Calculated properties

| Formula | Space group | Case | Functional | Result | expt. |
|---|---|---|---|---|---|
| ordered Cd0.5Hg0.5S | P-4m2 | - | DFT (LDA) | lowest Γ-point phonon frequency excluding acoustic modes (imaginary reported as negative) 33.71 cm^-1 | - |
| ordered Ge0.25Si0.75 | P3m1 | uniaxial strain ∥ [0001]: +1.6% | GFN1-xTB (tight binding) | lowest Γ-point phonon frequency excluding acoustic modes (imaginary reported as negative) 79.98 cm^-1 | - |
| BP | P6_3/mmc | - | rev-vdW-DF2 | lowest Γ-point phonon frequency excluding acoustic modes (imaginary reported as negative) 43.65 cm^-1 | - |
| NbMn2Al | Fm-3m | - | DFT (PBEsol) | lowest Γ-point phonon frequency excluding acoustic modes (imaginary reported as negative) 239.5 cm^-1 | - |
| CrSi2 | P6_422 | -2.25% biaxial (0001) strain at constant perpendicular cell length | DFT (LDA) | lowest Γ-point phonon frequency excluding acoustic modes (imaginary reported as negative) 217.5 cm^-1 | - |
| gamma-InSe | - | +3% strain along the [0001] axis, no transverse cell relaxation | PET-OMat-S+D3(BJ) (machine-learned potential) | lowest Γ-point phonon frequency excluding acoustic modes (imaginary reported as negative) 35.18 cm^-1 | - |
| HfTaCo6Al4 | Pmm2 | - | PET-OMat-S (machine-learned potential) | lowest Γ-point phonon frequency excluding acoustic modes (imaginary reported as negative) 101.6 cm^-1 | - |
| TaTiSi2 | P2_1/m | - | MACE-MPA-0 (machine-learned potential) | lowest Γ-point phonon frequency excluding acoustic modes (imaginary reported as negative) 106.7 cm^-1 | - |
| Ca4SnAs | I4mm | - | PBE+D3 | lowest Γ-point phonon frequency excluding acoustic modes (imaginary reported as negative) 76.67 cm^-1 | - |
| InGa3O6 | R3 | +2.4% uniaxial strain along [0001], other dimensions held | DFT (PBE) | lowest Γ-point phonon frequency excluding acoustic modes (imaginary reported as negative) 122.7 cm^-1 | - |
| Mg14AgSb | P-6m2 | - | SevenNet-l3i5 (machine-learned potential) | lowest Γ-point phonon frequency excluding acoustic modes (imaginary reported as negative) 40.98 cm^-1 | - |
| tetragonal PbTiO3 | P4mm | +2.4% biaxial (100) strain at constant perpendicular cell length | DFT (PBE) | lowest Γ-point phonon frequency excluding acoustic modes (imaginary reported as negative) 88.40 cm^-1; mean electronic dielectric constant ε_∞ 5.863; directionally averaged long-wavelength refractive index 2.421 | unstrained PbTiO3 (P4mm): electronic permittivity 7 (300 K), refractive index 2.668 (ceramic, at 633 nm, 300 K, ellipsometry) |